DFT results

1. zinc-blende BP (space group F-43m), -3% uniaxial strain along [110], other dimensions held: PBE+D3(BJ) (remark: without LO-TO splitting) highest phonon wavenumber at q = 0 (without LO–TO splitting) 866 cm-1 [observed: unstrained BP (zinc blende, F-43m): highest zone-centre phonon 794 cm⁻¹ (300 K, Raman scattering)]
2. SbInSe2Te, two-dimensional (2D) nanosheet: PBEsol (remark: without LO-TO splitting) highest phonon wavenumber at q = 0 (without LO–TO splitting) 193 cm-1
3. CdSiN2 (space group R3m), +1% biaxial strain in the (0001) plane, other dimensions held: PET-MAD-S 1.6 (machine-learned potential) (remark: without LO-TO splitting) highest phonon wavenumber at q = 0 (without LO–TO splitting) 1055 cm-1
4. tetragonal EuIn2Si2 (space group P4mm, no. 99): PET-OMat-S (machine-learned potential) (remark: without LO-TO splitting) highest phonon wavenumber at q = 0 (without LO–TO splitting) 291 cm-1
5. HfZr4C2P3 (space group R-3m): SevenNet-0 (machine-learned potential) (remark: without LO-TO splitting) highest phonon wavenumber at q = 0 (without LO–TO splitting) 432 cm-1
6. orthorhombic FeCoF4 (space group Cmmm, no. 65), uniaxially strained by -1.6% along [010]: PBE (remark: without LO-TO splitting) highest phonon wavenumber at q = 0 (without LO–TO splitting) 445 cm-1
7. tetragonal HfSnO4 (space group P-4m2, no. 115): vdW-DF-cx (remark: without LO-TO splitting) highest phonon wavenumber at q = 0 (without LO–TO splitting) 686 cm-1
8. BiSbSe3, two-dimensional (2D) nanosheet, +1.5% in-plane biaxial strain: PET-OMAD-S+D3(BJ) (machine-learned potential) (remark: without LO-TO splitting) highest phonon wavenumber at q = 0 (without LO–TO splitting) 208 cm-1
9. rock salt titanium(IV) carbide, +3% biaxial strain parallel to (111): GFN1-xTB (tight binding) (remark: without LO-TO splitting) highest phonon wavenumber at q = 0 (without LO–TO splitting) 341 cm-1
10. rhombohedral RbLi6BiO6 (space group R-3m, no. 166): PBE (remark: without LO-TO splitting) highest phonon wavenumber at q = 0 (without LO–TO splitting) 540 cm-1
11. zinc blende cadmium monosulfide (space group F-43m, no. 216): PBE (remark: without LO-TO splitting) highest phonon wavenumber at q = 0 (without LO–TO splitting) 217 cm-1 [observed: CdS (F-43m): highest zone-centre phonon 246 cm⁻¹ (film, 4.1 nm, 100 K, in situ resonant Raman)]
12. tetragonal RhNiAl2 (space group P4/mmm, no. 123), uniaxially strained by -1.2% along [001]: MACE-MPA-0 (machine-learned potential) (remark: without LO-TO splitting) highest phonon wavenumber at q = 0 (without LO–TO splitting) 376 cm-1
13. AlB2-type TaB2 (space group P6/mmm), +1.5% biaxial strain in the (0001) plane: PBE (remark: without LO-TO splitting) highest phonon wavenumber at q = 0 (without LO–TO splitting) 744 cm-1
14. tetragonal Li4BaN2 (space group I41/amd, no. 141): MACE-MPA-0 (machine-learned potential) (remark: without LO-TO splitting) highest phonon wavenumber at q = 0 (without LO–TO splitting) 631 cm-1
15. nickeline (nickel monoarsenide), +2% biaxial strain parallel to (10-10): PET-OMat-S (machine-learned potential) (remark: without LO-TO splitting) highest phonon wavenumber at q = 0 (without LO–TO splitting) 244 cm-1
16. rhombohedral LiInCl4 (space group R-3m, no. 166), under 4 GPa pressure: PET-OMAD-S (machine-learned potential) (remark: without LO-TO splitting) highest phonon wavenumber at q = 0 (without LO–TO splitting) 360 cm-1
17. orthorhombic ZrTi7N4 (space group Amm2, no. 38): PET-MAD-S 1.6 (machine-learned potential) (remark: without LO-TO splitting) highest phonon wavenumber at q = 0 (without LO–TO splitting) 634 cm-1
18. tetragonal lanthanum copper oxyselenide (space group P4/nmm, no. 129), +3% biaxial strain parallel to (001): PBEsol (remark: without LO-TO splitting) highest phonon wavenumber at q = 0 (without LO–TO splitting) 412 cm-1
19. Ga2SbAs (space group P3m1): PBE (remark: without LO-TO splitting) highest phonon wavenumber at q = 0 (without LO–TO splitting) 242 cm-1
20. tetragonal Ti2Ru4RhAl3 (space group P4mm, no. 99): PET-OMat-S (machine-learned potential) (remark: without LO-TO splitting) highest phonon wavenumber at q = 0 (without LO–TO splitting) 361 cm-1
21. cadmoselite (cadmium(II) selenide), +0.75% shear deformation between [11-20] and [1-100]: bond-order (force field) (remark: without LO-TO splitting) highest phonon wavenumber at q = 0 (without LO–TO splitting) 228 cm-1
22. rhombohedral Ba2OS (space group R-3m, no. 166), +1% biaxial strain parallel to (0001): PBEsol (remark: without LO-TO splitting) highest phonon wavenumber at q = 0 (without LO–TO splitting) 285 cm-1
23. orthorhombic Ga5SbAs6 (space group Pmm2, no. 25): GFN1-xTB (tight binding) (remark: without LO-TO splitting) highest phonon wavenumber at q = 0 (without LO–TO splitting) 241 cm-1
24. wurtzite cadmium(II) telluride, under 1.5 GPa pressure: PET-OMat-S+D3(BJ) (machine-learned potential) (remark: without LO-TO splitting) highest phonon wavenumber at q = 0 (without LO–TO splitting) 157 cm-1 [observed: CdTe (F-43m) at ambient pressure: highest zone-centre phonon 141 cm⁻¹ (Raman scattering)]